Calculations on ZnGa4Al5 [P-1, #2] with r2SCAN meta-GGA yield a density of states within about 0.4 eV of the Fermi energy of 0.335 states/eV per atom.
With HSE12, we obtain for the (101) surface of Ta4FeZn [P4/mcc] (5.8 Å film) a theoretical band gap Eg of 0.00 eV.
Calculations on a neutral C vacancy (site 1 of 5) in TaNbC2 [P-1] (32-atom cell) with r2SCAN+D3(BJ)-ATM+SOC yield a density of states within about 0.4 eV of the Fermi energy of 0.342 states/eV per atom.
With PBEsol+D3, we obtain for Rb2InBr5 [P4/mmm, #123] a V/N of 36.9 Å³/atom.
Calculations on CrSi2 [Fddd, #70] with PET-OMat-S (machine-learned potential) yield a GH of 119.5 GPa, an aggregate Young's modulus Y (VRH) of 297.9 GPa, a Poisson's ratio (Hill) of 0.246, a polycrystalline longitudinal elastic wave velocity vl of 8.392 km s⁻¹, a vt (polycrystal) of 4.872 km s⁻¹ and a Debye temperature from elastic constants of 705.2 K. As measured, CrSi2 (P6222) has a shear modulus of 147 GPa, a Young's modulus of 347 GPa, a Poisson's ratio of 0.16 (single crystal) and a Debye temperature of 793 K (single crystal, from elastic constants, from the single-crystal elastic constants of Nakamura).
Calculations on tin replacing gallium (site 4 of 8) in Ga8Te3Se3S2 [Cm, #8] (1 in 16) with r2SCAN+SOC (remark: doubtful: it includes the strain energy of another functional's geometry) yield a substitution energy of 1.55 eV.
Calculations on the neutral iron vacancy in Sr3ZrFe2O9 [P-3m1, #164] (45-atom cell) with r2SCAN meta-GGA yield a density of states within about 0.4 eV of the Fermi energy of 0.113 states/eV per atom, a spin polarisation of the electronic states near the Fermi level of 49.65 %, a total magnetic moment per cell of 16 Bohr magnetons and a maximum spin magnetic moment on a single atom of 2.747 Bohr magnetons.
With HSE06 hybrid DFT, we obtain for ilmenite-type ZnGeO3 [R-3] a theoretical band gap Eg of 4.42 eV.
With HSE06 hybrid DFT, we obtain for phosphorus replacing nitrogen (site 1 of 2) in CaSiN2 [Pna21, #33] (1 in 16) a theoretical widest gap in the density of states around EF of 4.536 eV and a theoretical occupied-unoccupied gap of 4.536 eV. In the lab, undoped CaSiN2 (orthorhombic, Pbca) shows an optical gap of 4.16 eV (powder, diffuse reflection spectrum).
With r2SCAN meta-GGA, we obtain for a CaCo2P2(1 0 0) slab [P4/nmm, #129] (11.5 Å film) a density of states within about 0.2 eV of the Fermi energy of 0.585 states/eV per atom.
With PET-MAD-S 1.6 (machine-learned potential), we obtain for GeSc2Te4 [I-4] an incompressibility of 19 GPa.
Calculations on the (100) surface of SrRh2Ga2 [I4/mmm] (6.5 Å film) with HISS+SOC yield a theoretical band gap Eg of 0.00 eV.
With r2SCAN meta-GGA, we obtain for the (11-20) surface of LaZn2As2 [P-3m1] (8.5 Å film) a mean distance to the closest neighbouring atom of 2.612 Å, an extent of the slab's atomic coordinates along the surface normal of 6.599 Å and a shortest nearest-neighbor distance of 2.487 Å.
With r2SCAN meta-GGA, we obtain for Fe2PdAl2B2 [Cmmm] a formation energy of -0.46 eV/atom.
Calculations on a TlSe-type InGaSe2(1 0 0) slab (8.1 Å film) with HISS yield a density of states within about 0.2 eV of the Fermi energy of 0.062 states/eV per atom.
Calculations on the neutral gallium vacancy (site 1 of 3) in Ga3Al5P8 [R3m, #160] (48-atom cell, from the pure elements) with r2SCAN meta-GGA yield a defect formation energy of 5.08 eV.